Within DFT (PBEsol), SnNiF<sub>6</sub> in R-3 is found to have a largest spin moment on one atom of 1.689 μB.
Within HISS, Ga<sub>2</sub>NAs in P3m1 (+0.5% (0001) biaxial strain) is found to have a density of states within about 0.2 eV of the Fermi level of 0.066 states/eV per atom, an energy relative to the unstrained cell of 0.603 meV/atom and a mean in-plane stress, positive in tension of 1.198 GPa.
Within PET-OMat-S (machine-learned potential), La<sub>2</sub>O<sub>2</sub>Te in I4/mmm (under uniaxial strain of +2.25% in the [110] direction) is found to have a mean lattice thermal conductivity at 300 K of 5.480 W/(m K), a lattice thermal conductivity across the c axis at 300 K of 7.002 W/(m K), a lattice thermal conductivity along the c axis at 300 K of 2.437 W/(m K) and a mean lattice thermal conductivity at 300 K with a single isotope of each element of 5.607 W/(m K).
HfNbRuZn in I4/mmm (+3.38% shear strain between [001] and [110]) was studied in HISS, where its theoretical band gap equals 0.00 eV.
Cd3Sc3Bi3SeS2 in Cm was studied in BEEF-vdW, where its volume equals 33.7 Å³ per atom.
L21 AlPd<sub>2</sub>Zr (+1% (001) biaxial strain) was studied in v2-sregTM, where its density of states within about 0.2 eV of the Fermi level equals 0.689 states/eV per atom and its mean Fermi velocity equals 3.802 10⁵ m/s.
SnVZr in P4/nmm was studied in optPBE-vdW, where its volume equals 19.8 Å³ per atom.
Within DFT-LDA, K₄SeSO₆ in #156 is found to have a mean electronic relative permittivity of 2.603, a long-wavelength refractive index (mean over directions) of 1.613 and a birefringence (extraordinary less ordinary index) of -0.042.
Measurements on In0.5Al0.5P (zincblende random alloy, F-43m) find a smallest direct gap of 2.6 eV (film, low-temperature optical absorption). Within DFT (PBEsol), CuPt-ordered AlInP<sub>2</sub> (-2% (0001) biaxial strain) is found to have a theoretical smallest direct gap of 1.529 eV.
Mo<sub>2</sub>W<sub>8</sub>NbTa in P-1 was studied in SevenNet-l3i5 (machine-learned potential), where its formation energy equals -0.07 eV per atom.
Within PET-MAD-S 1.6 (machine-learned potential), In<sub>3</sub>AgLa<sub>2</sub> in P3m1 (at p = 4.5 GPa) is found to have a volume of 25.2 Å³ per atom.
Within r2SCAN+D3(BJ), InGa3AlAs5 in R3m is found to have a hole mass (harmonic mean over directions) of 0.165 m_e.
K6S2Se in I4/mmm was studied in PET-OMat-S (machine-learned potential), where its lowest optical phonon at the zone centre (negative if imaginary) equals 51.91 cm⁻¹, its mean lattice thermal conductivity at 300 K equals 1.847 W/(m K), its lattice thermal conductivity across the c axis at 300 K equals 2.084 W/(m K), its lattice thermal conductivity along the c axis at 300 K equals 1.373 W/(m K) and its mean lattice thermal conductivity at 300 K with a single isotope of each element equals 1.856 W/(m K).
Y<sub>10</sub>BC in C2/m was studied in SevenNet-l3i5 (machine-learned potential), where its volume equals 27.9 Å³ per atom.
Within rVV10, WSnS<sub>4</sub> in P2/m is found to have a bulk modulus of 40 GPa.
Within DFT (PBEsol), Y<sub>2</sub>Cu<sub>2</sub>GeSn in P3m1 (remark: doubtful) is found to have a resistivity from phonons at 300 K (in the basal plane) of 20.04 μΩ cm, a resistivity from phonons at 300 K (along c) of 66.18 μΩ cm, an electron-phonon coupling constant λ of 0.091 and an electrons' mean free path at 300 K of 24.71 nm.